Compound  Space group  System  Method  Remark  Result  observed
BaAg2Br8  I422  -1% uniaxial strain along [110]  r2SCAN50+SOC  doubtful: it relaxed to a cell whose proportions differ from the given one's by over 8%  volume 33.7 Å³/atom  -
Ba2OS  R-3m  -  PBEsol  -  volume 25.9 Å³/atom  -
ordered Be2Si0.5Ge0.5  R-3m  -  LAK  -  computed band gap 0.00 eV  -
Na2SrOsO6  Fm-3m  -  SevenNet-l3i5+D3(BJ) (machine-learned potential)  -  formation energy -1.54 eV/atom  -
Hf3SiC  Pm-3m  -  GW (G0W0 from PBE)  -  computed band gap 0.00 eV  -
LaNiZnGe2  I-4m2  -  r2SCAN  -  resistivity at 300 K 26.7 μΩ cm  -
MgCuInTe2S  Cm  -  MACE-MPA-0 (machine-learned potential)  -  transverse speed of sound in a polycrystal 1.941 km/s; elastic Debye temperature 211.2 K  -
LaBN2  R-3m  biaxially strained by -1.5% in the (10-10) plane  vdW-DF-C09  -  volume 16.4 Å³/atom  unstrained LaBN2 (P-1): volume 12.64 Å³/atom (diffraction)
Sn3Ge5  I-42m  -  LDA  doubtful: it includes the strain energy of another functional's geometry  formation energy 0.14 eV/atom  -
RhCu3  Pmm2  -  r2SCAN  -  volume 12.2 Å³/atom  -
Pt5Ga  Cmmm  -  HSE12s  -  volume 14.9 Å³/atom  -
PdNiAuIn  Pmmm  -  AM05  -  formation energy -0.23 eV/atom  -
HfMo2Si2C5  P3m1  -  vdW-DF-cx  -  formation energy 0.14 eV/atom  -
KVBr6  F-43m  -  PBEsol  -  volume 32.0 Å³/atom  -
HfZr2Pt3Zn3  Amm2  -  TASK  -  density of states within about 0.4 eV of the Fermi level 0.541 states/eV per atom  -
KNaAsH  P3m1  fixed KNaPH cell  vdW-DF2  -  computed band gap 0.66 eV  -
PbCdSn2Se4  P2/m  -  HSE06  -  formation energy -0.48 eV/atom  -
stannite Cu2CdSiTe4  I-42m  +3% biaxial strain in the (110) plane  SevenNet-l3i5+D3(BJ) (machine-learned potential)  -  lowest optical phonon at the zone centre (negative if imaginary) 40.86 cm⁻¹  -
Ag2InGaBr4I4  P1  -  HSE06  -  computed band gap 3.33 eV  -
TiGe  Cmcm  fixed ZrGe cell  HSE06  without LO-TO splitting  highest zone-center phonon 256 cm-1  -
hcp Ag  P6_3/mmc  sheared by +2.25% between the [0001] and [11-20] axes  mBEEF  -  density of states within about 0.2 eV of the Fermi level 0.271 states/eV per atom; mean Fermi velocity 14.05 10⁵ m/s; energy relative to the unstrained cell 0.402 meV/atom; shear stress 0.457 GPa  -
ordered In0.8Al0.2P  I-4m2  -  LDA  doubtful: it includes the strain energy of another functional's geometry  formation energy -0.28 eV/atom  -
CaCuF6  R-3  -  r2SCAN  -  formation energy -2.35 eV/atom  -
ordered AlP0.2Sb0.8  I-4  biaxially strained by +2.4% in the (001) plane  DD-PBE0  -  computed band gap 1.41 eV  -